Computed values

compound; symmetry; theory; mean atomic volume [A^3/atom]; measured
C12H28BrN; I-4; r²SCAN+rVV10; 8; volume 8.61 Å³/atom (150 K, diffraction)